Calculated properties

formula, symmetry, system, method, remark, result, experimental value
RbAuCl4, C2/c, "neutral O interstitial, 36-atom cell", rMS-RPBEl, -, computed widest gap near the Fermi level 1.695 eV; computed gap between filled and empty levels 1.695 eV, "undoped RbAuCl4 (layered ABX4 type, monoclinic, C2/c): optical gap 2.37 eV (powder absorption spectroscopy)"
SiO2, R-3, "substitutional gallium on the silicon site (GaSi), 8.33% Ga doping", HSE, -, computed widest gap near the Fermi level 5.371 eV; computed gap between filled and empty levels 1.695 eV; net spin moment of the cell 1 μB; largest spin moment on one atom 0.470 μB, "undoped SiO2 (amorphous, fused silica): band gap 9.0 eV (298 K)"
HfSn2GeO8, Cm, "neutral oxygen vacancy defect (VO) (site 7 of 8), 36-site supercell", DD-r2SCANH+SOC, -, computed widest gap near the Fermi level 3.697 eV; computed gap between filled and empty levels 3.697 eV, -
KHgC2N2I, Cmcm, "substitutional gallium on the mercury site (GaHg), 1 of 6 replaced", LDA, doubtful, computed widest gap near the Fermi level 1.300 eV, -
Nb2Tl5S4Br9, Immm, "substitutional iodine on the bromine site (IBr) (site 1 of 3), 5.56% I doping", DD-RSH-CAM+SOC, "doubtful: the k-mesh, or the interpolation on it, may be too coarse", computed widest gap near the Fermi level 3.523 eV; computed gap between filled and empty levels 3.523 eV, -
Ga4Al3As7, Imm2, -, HSE, -, computed widest gap near the Fermi level 1.806 eV; computed gap between filled and empty levels 1.806 eV, -
WMo3Se4Te4, Pmm2, -, DD-RSH-CAM, -, computed widest gap near the Fermi level 1.172 eV; computed gap between filled and empty levels 1.172 eV, -
Sb2Se2Te, R3m, "substitutional copper on the antimony site (CuSb) (next to 3 Se and 3 Te), 1 of 14 replaced", mBEEF, -, computed widest gap near the Fermi level 0.450 eV; computed gap between filled and empty levels 0.000 eV, -
Ra2ZrSnO6, Fm-3m, "Rb substituting for Ra, 1 in 8", LDA, -, computed widest gap near the Fermi level 3.722 eV; computed gap between filled and empty levels 0.000 eV, -
Na3LiI4, Cmmm, "neutral Li vacancy, 32-atom cell", LDA, -, computed widest gap near the Fermi level 3.525 eV; computed gap between filled and empty levels 0.000 eV, -
Ag2CuPO4, P1, -, LDA+U, -, computed widest gap near the Fermi level 0.419 eV; computed gap between filled and empty levels 0.419 eV, -
LaAgCu2F8, C2, "substitutional gold on the copper site (AuCu) (site 2 of 2), 1 of 4 replaced", PBEsol+U, -, computed widest gap near the Fermi level 2.351 eV; computed gap between filled and empty levels 0.000 eV, -